DFT results

We ran PBE on α-CsCl (Pm-3m) (-0.75% biaxial strain in the (001) plane) and found that its calculated energy gap is 5.06 eV. As measured, unstrained CsCl (Pm-3m) has a band gap of 8.3 eV.

We ran HSE06@PBE on trigonal CdS2Zn (P3m1) and found that its calculated energy gap is 2.33 eV.

When perovskite CoO3Sr (-1% (001) biaxial strain) is calculated with PBEsol, the calculated energy gap is 0.00 eV.

When ZrMoTi2Si4 (Pmm2) is calculated with r2SCAN, the calculated energy gap is 0.00 eV.